Simulation summary

[LDA] HfZrN2 in P4/mmm: atomic volume = 11.4 Å3/atom
[PBEsol] LaB6 in Pm-3m, at 5 GPa: atomic volume = 9.8 Å3/atom [expt.: LaB6 (Pm-3m) at ambient pressure: volume 10.26 Å³/atom (diffraction)]
[PBEsol] zinc-blende InP in F-43m: atomic volume = 25.3 Å3/atom [expt.: volume 25.03 Å³/atom (diffraction)]
[rev-vdW-DF2] AlB2-type TaB2 in P6/mmm: atomic volume = 9.1 Å3/atom [expt.: volume 8.93 Å³/atom (diffraction)]
[SevenNet-l3i5 (machine-learned potential)] Pt in Fm-3m, -3% biaxial strain in the (001) plane: atomic volume = 15.5 Å3/atom [expt.: unstrained Pt (Fm-3m): volume 15.09 Å³/atom (diffraction)]
[PBEsol] trigonal ordered Ge₀.₂₅Si₀.₇₅ in P3m1, trigonal, -3% biaxial strain in the (0001) plane: atomic volume = 19.6 Å3/atom
[PBE] Ti2VCN2 in I4/mmm: atomic volume = 9.5 Å3/atom
[LAK] fcc Ti: atomic volume = 18.3 Å3/atom [expt.: Ti (P63/mmc): volume 17.66 Å³/atom (diffraction)]
[r2SCAN] K2PtCl6-type Rb₂ZrCl₆: atomic volume = 29.4 Å3/atom [expt.: volume 29.29 Å³/atom (diffraction)]
[PBE] wurtzite SiC, +1% biaxial strain in the (10-10) plane: atomic volume = 10.7 Å3/atom [expt.: unstrained SiC (P63mc): volume 10.34 Å³/atom (diffraction)]
[PET-OMAD-S (machine-learned potential)] tetragonal ordered Sn₀.₅Ge₀.₅O₂ in I4₁md, tetragonal: atomic volume = 10.8 Å3/atom
[r2SCAN] Ga2AsN in P-4m2: atomic volume = 16.5 Å3/atom
[r2SCAN] tetragonal titanium aluminum nitride TiAlN in I-4m2, tetragonal: atomic volume = 11.8 Å3/atom
[r2SCAN] fcc Cu, +0.75% biaxial strain in the (001) plane: atomic volume = 11.5 Å3/atom [expt.: unstrained Cu (Fm-3m): volume 11.81 Å³/atom (diffraction)]
[PBEsol] zinc-blende BP, -0.75% uniaxial strain along [111]: atomic volume = 11.5 Å3/atom [expt.: unstrained BP (F-43m): volume 11.77 Å³/atom (diffraction)]
[PET-OMAD-S (machine-learned potential)] Rh in Fm-3m, at 5 GPa: atomic volume = 13.2 Å3/atom [expt.: Rh (Fm-3m) at ambient pressure: volume 13.75 Å³/atom (diffraction)]